hexagonal Bi₂Ge₂Te₅ (P-3m1, trigonal) by HSE06 -> calculated min. direct gap 1.09 eV
wurtzite ZnTe (P63mc) by HSEsol -> formation energy per atom -0.58 eV atom⁻¹ [expt.: ZnTe (F-43m): formation enthalpy -28.1 kcal/mol, or -0.609 eV/atom (298 K)]
AuAsS (Pca21) by r2SCAN+rVV10 -> net magnetization 0.00 μB/atom
monoclinic sodium copper iron oxide (Na₂CuFeO₄) (P2/m, monoclinic) by r2SCAN+U -> bulk elastic modulus 127 GPa
orthorhombic ThCo₂Ni₃ intermetallic (Cmmm, orthorhombic) by r2SCAN -> volume 13.9 Å³ per atom
Zn2Ge3O8 (P4332), gap: own by MPB, on r2SCAN -> min. wavelength for anomalous dispersion (negative β_2) in a waveguide 698 nm
hexagonal tantalum niobium gold carbide (Ta₂Nb₂AuC₃) (P6₃/mmc, hexagonal) by r2SCAN -> D_calc 12.43 g/cm^3, energy above the convex hull of competing phases 22 meV atom⁻¹, atomisation energy per atom 7.48 eV atom⁻¹, electronic density of states at the Fermi level N(E_F) 0.44 per eV per atom
CuMg2InSe4 (I-42m), temperature: 600, bands: hse06, carriers: holes, doping: 19 by r2SCAN's bands fitted to HSE06's (with spin-orbit coupling) -> energy gap E_g of the band structure used, at the HSE06+SOC level 1.84 eV
monoclinic thallium molybdenum fluoride (TlMoF₄) (C2/c, monoclinic) by r2SCAN+U -> D_calc 6.33 g/cm^3, energy above the convex hull of competing phases -13 meV atom⁻¹
monoclinic Ag2 O4 Si1 Zn1 (Pc, monoclinic) by r2SCAN+rVV10 -> shear modulus G 18 GPa, Young's modulus of elasticity 52 GPa
Co3Ni8 (C2/m), (113) surface by r2SCAN -> E_vac − E_F 4.95 eV
cubic RuPtBe₂ intermetallic (Fm-3m, cubic) by the bands' velocities (r2SCAN, with PBEsol's spin-orbit correction) -> unscreened plasma frequency ω_p from the r²SCAN functional 7.66 eV
orthorhombic mercury zinc sulfide (HgZn₂S₃) (Cmc2₁, orthorhombic) by r2SCAN+rVV10 -> D_calc 5.59 g/cm^3, energy above the convex hull of competing phases 17 meV atom⁻¹, atomisation energy per atom 2.94 eV atom⁻¹
triclinic Gd₂Si₂O₇ by r2SCAN -> volume 12.3 Å³ per atom [expt.: volume 12.29 Å³/atom (diffraction)]
La3Pd7Ge4 (C2/m) by r2SCAN -> shear modulus G 40 GPa, Young's modulus of elasticity 107 GPa
orthorhombic magnesium zinc selenide (Mg₄ZnSe₅) (Cmc2₁, orthorhombic) by HSEsol, of the electrons alone, at long wavelengths -> birefringence 0.028, refractive index 2.146
tetragonal Ag2 As1 K1 O4 (I-42m, tetragonal) by G0W0@r2SCAN, with spin-orbit coupling where it matters, at 300 K -> n-type DOS effective mass m_d* at the G₀W₀ level 0.30 m_e
orthorhombic Co1 Cu2 O6 Te1 (I2₁2₁2₁, orthorhombic) by HSE06 -> net magnetization 0.00 μB/atom
triclinic Ca1 Ge1 O5 Zr1 (P-1, triclinic) by HSE06 -> HSE06 lattice thermal conductivity along the most conductive direction at 300 K 2.55 W/(m·K)
tetragonal calcium nickel silicide (CaNi₅Si₂) (I4/mmm, tetragonal), spin-orbit: if heavy by r2SCAN with the coupling to phonons -> electronic heat capacity coefficient calculated with r2SCAN, after any correction for spin-orbit interaction 6.57 mJ/(mol K²)
triclinic copper vanadium oxide (CuV₂O₆) (P-1, triclinic) by HSE06 (remark: relaxed again to a volume 8% larger than its try's) -> highest Γ-point phonon frequency without LO–TO splitting (HSE06) 1041 cm^-1, HSE06 integrated intensity of the strongest infrared band 2847 km/mol per formula unit, volume-normalised total infrared band strength at the HSE06 level 84.02 km/mol per Å³, strongest IR line intensity normalized to the sum of all IR intensities, calculated with HSE06 29 %
monoclinic potassium strontium titanium oxide (K₂SrTi₁₀O₂₂) (Cm, monoclinic) by r2SCANh -> net magnetization 0.00 μB/atom
NaCl-type ScSe by anisotropic Eliashberg theory in PBEsol -> superconducting transition temperature from anisotropic Eliashberg theory 7.9 K
rhombohedral holmium iron oxide (Ho₃FeO₆) (R-3, rhombohedral) by HSE06 (remark: 4f levels left out) -> calculated min. direct gap 3.93 eV, calculated E_g (with SOC) 3.92 eV
β-ZnB₄O₇ by r2SCAN -> lattice thermal conductivity along the most conductive direction at 300 K (BTE, r2SCAN) 25.17 W/(m·K)
monoclinic chromium molybdenum oxide (CrMoO₄) (C2/m, monoclinic) by r2SCAN+U (remark: without scattering by spins) -> κ_ph,a (300 K, r2SCAN+U BTE) 12.27 W/(m·K), b-axis lattice thermal conductivity κ_l at T = 300 K from Boltzmann transport theory at the r²SCAN+U level 22.55 W/(m·K), lattice thermal conductivity along the c axis at 300 K (BTE, r2SCAN+U) 19.39 W/(m·K), phonon thermal conductivity κ_ph in the direction where it is highest, from the Boltzmann equation with r2SCAN+U at 300 K 22.55 W/(m·K), κ_l,avg (300 K, isotopically pure, BTE, r²SCAN+U) 18.48 W/(m·K)
orthorhombic Al1 Cd1 Sb1 Te1 (Pca2₁, orthorhombic) by r2SCANh -> calculated min. direct gap 2.07 eV, calculated E_g (with SOC) 1.86 eV, D_calc 5.07 g/cm^3, energy above the convex hull of competing phases 14 meV atom⁻¹
Mg5CdS6 (C2/m) by HSE06 -> calculated band gap 3.07 eV
monoclinic HfMo₂O₈ (C2/c, monoclinic) by r2SCAN -> bulk elastic modulus 107 GPa
tetragonal lanthanum iron silicide (LaFeSi) (P4/nmm, tetragonal), (001) surface by r2SCAN -> E_vac − E_F 2.14 eV [expt.: LaFeSi (P4/nmm): work function 3.2 eV (powder)]
monoclinic Ge1 S3 Sn1 (P2₁/c, monoclinic) by HSE06 -> calculated band gap 2.17 eV [expt.: band gap 2.23 eV]
orthorhombic LaPd₆Cu₆ intermetallic (Immm, orthorhombic) by r2SCAN -> bulk elastic modulus 149 GPa